Simulation summary

According to r²SCAN+rVV10, L10 TiGa (space group P4/mmm) has a formation energy of -0.55 eV per atom.
According to HSEsol, monoclinic K2GeTe4 (space group P21/c) has a formation energy of -0.61 eV per atom.
According to r²SCAN+rVV10, tetragonal KGaTe2 (space group I-42d) has a formation energy of -0.79 eV per atom.
According to r2SCAN, rhombohedral Al4C3 (space group R-3m) has a formation energy of -0.22 eV per atom. In the lab, it shows a formation enthalpy of -207.3 kJ/mol (298 K, solution calorimetry in hydrochloric acid).
At the r2SCAN level, rhombohedral Ge5Te6 (space group R-3m) shows a formation energy of -0.02 eV per atom.
At the HSE06 level, Tl2HgSnTe4 (space group I-42m) shows a formation energy of -0.31 eV per atom.
At the r2SCAN level, CuFeO3 (space group R-3) shows a formation energy of -1.13 eV per atom.
At the r2SCAN level, FeAsS (space group P21/c) shows a formation energy of -0.36 eV per atom.